HSE06@PBE predicts that InGaS2 (space group P-6m2) (+2.25% biaxial strain in the (0001) plane, other dimensions held) has a calculated band gap of 1.4 eV.
PBEsol gives an isolated sheet of NiTe$_2$ (nickel ditelluride) a WF of 4.5 eV.
HSE06@PBE gives GeSiO4 (space group P-6m2) a calculated minimum direct band gap of 5.915 eV.
PBE gives Na$_3$SI (space group Pm-3m, cubic) (R32 starting configuration) a volumetric mass density of 2.497 g cm⁻³, an average nearest-neighbour interatomic distance of 2.887 Å, a lattice parameter a of 5.332 Å and a minimum Na–neighbor distance d$_{min}$ of 2.666 Å.
PBE gives Hf$_3$Zr$_2$S$_{10}$ (space group C2/m, monoclinic) (uniaxial strain ∥ [010]: +2%) a hole effective mass (harmonic mean over directions) of 0.686 m_0.
PET-OMat-S (machine-learned potential) predicts that Al6PAs5 (space group Pm) (-3% biaxial strain in the (001) plane) has a V/N of 22 Å³ per atom.
HSE06@PBE gives gamma-Zn3P2O8 (space group P21/c) (+2% uniaxial strain along [010]) a calculated minimum direct band gap of 5.793 eV.
PBEsol gives Pb$_2$HfTiO$_6$ (space group P4/mmm, tetragonal) an E$_f$ of -2.5 eV/atom.
PBE predicts that MgFeO$_3$ (space group R-3, rhombohedral) (+1% equibiaxial strain in (0001)) has a lattice strain Δd/d$_0$ of the (0001) planes of -0.776 %.
PET-OMAD-S (machine-learned potential) gives BAs (boron monoarsenide) (space group P6$_3$/mmc, hexagonal) an E$_f$ of 0.9 eV/atom.
rev-vdW-DF2 gives Sr$_2$NbTiO$_6$ (space group P4/mmm, tetragonal) (under biaxial strain of +4.5% in the (100) plane, other dimensions fixed) a density of electronic states g(E) within roughly 0.2 eV on either side of the Fermi level of 0.230 states/eV per atom, an elastic strain energy of 61.05 meV atom⁻¹ and an average of the two in-plane principal stresses (tension taken as positive) of 15.00 GPa.
PBE predicts that KBiSn$_2$O$_6$ (space group Amm2, orthorhombic) (+2% uniaxial deformation along [010], cell otherwise fixed) has a hole effective mass (harmonic mean over directions) of 1.671 m_0, an elastic strain energy of 3.285 meV atom⁻¹ and an axial stress under uniaxial loading (tensile positive) of 4.007 GPa.
PBE+D3 gives CuPt-ordered In$_2$AsSb (space group R3m, rhombohedral) a lowest zone-center optical phonon frequency (negative if imaginary) of 34.92 cm-1.
EAM (force field) predicts that face-centered cubic gold (+1.6% equibiaxial strain in (001)) has an elastic strain energy of 1.610 meV atom⁻¹ and an average of the two in-plane principal stresses (tension taken as positive) of 0.714 GPa.
PBE predicts that AuTe2Cl (space group Cmcm) (at 1 GPa) has a lattice parameter a of 4.097 Å, a b-axis length of 12.25 Å, a c-axis length of 8.725 Å, a volumetric mass density of 7.395 g cm⁻³, an average nearest-neighbour interatomic distance of 2.814 Å and a minimum first-shell distance around Te of 2.709 Å. Experimentally, AuTe2Cl (Cmcm) has a = 4.02, b = 11.867, c = 8.773 Å (diffraction, on the paper's own axes).
PBEsol gives ZnSiN2 (space group P3m1) (-1% uniaxial strain along [0001]) a V/N of 10 Å³ per atom.
MS2 predicts that hexagonal BaVSe$_3$ (ferromagnetic configuration) has a density of electronic states g(E) within roughly 0.2 eV on either side of the Fermi level of 0.475 states/eV per atom, an electron spin polarization in an energy window around E$_F$ of 79.46 % and a largest single-site spin moment (m$_{max}$) of 1.554 μ_B.
PBE+D3 predicts that HgZn$_2$SeTe$_2$ (space group P3m1, trigonal) (-2.4% equibiaxial strain in (0001)) has an elastic strain energy of 9.112 meV atom⁻¹ and an average of the two in-plane principal stresses (tension taken as positive) of -2.166 GPa.
r2SCAN predicts that TaCrAlC (space group P-3m1, trigonal) (10 GPa) has a density of electronic states g(E) within roughly 0.2 eV on either side of the Fermi level of 0.350 states/eV per atom.
LDA gives NbTaCSi (space group R3m, rhombohedral) (lattice parameters set to HfTaCSi values) a calculated band gap of 0.0 eV.
PBE gives PrErFeSi$_2$ (space group C2/m, monoclinic) a V/N of 20 Å³ per atom.
PBEsol gives InAlSb$_2$ (space group R3m, rhombohedral) (-0.75% equibiaxial strain in (0001)) a lattice parameter a of 4.450 Å, a c-axis length of 22.07 Å, a volumetric mass density of 5.071 g cm⁻³, an average nearest-neighbour interatomic distance of 2.700 Å, a minimum first-shell distance around In of 2.773 Å and a largest In–ligand distance in the first coordination shell of 2.817 Å.
PBE predicts that ScInGa2O6 (space group R3) (R3 order with 100% unlike pairs) (remark: doubtful: it includes the strain energy of another functional's geometry) has an energy difference ΔE with respect to the R3 arrangement having 25% dissimilar-atom pairs of 2.848 meV atom⁻¹.
mBJ gives ZrTi$_3$O$_8$ (space group Pmmm, orthorhombic) a calculated band gap of 2.7 eV.
r2SCAN predicts that NaTiAs (space group P4/nmm, tetragonal) has a V/N of 21 Å³ per atom.
rSCAN gives KCr$_3$O$_8$ (space group C2/m, monoclinic) (ferromagnetic configuration) a magnetic moment of 0.2 μ_B/atom.
PET-MAD-S 1.6+D3(BJ) (machine-learned potential) gives GaAlN2 (space group P3m1) (remark: without LO-TO splitting) a highest-frequency Γ mode without LO–TO splitting of 720 cm-1.
PBEsol predicts that tetragonal Ga2AlBi3 (space group #119) has a V/N of 32 Å³ per atom.
PBE predicts that PbGeSi$_4$N$_8$ (space group F-43m, cubic) has a hole effective mass (harmonic mean over directions) of 0.827 m_0.
PBE+D3(BJ) gives FeTaS4 (space group P-6m2) (+3% biaxial strain in the (0001) plane, other dimensions held) an average nearest-neighbour interatomic distance of 2.390 Å, a minimum first-shell distance around Ta of 2.475 Å and a largest Ta–ligand distance in the first coordination shell of 2.475 Å.
PBEsol gives Bi$_4$AsO$_4$Br (space group C2/m, monoclinic) (0.5 GPa) a V/N of 19 Å³ per atom.
SevenNet-0 (machine-learned potential) gives Ga2Al3As4Bi (space group R3m) an incompressibility of 56 GPa.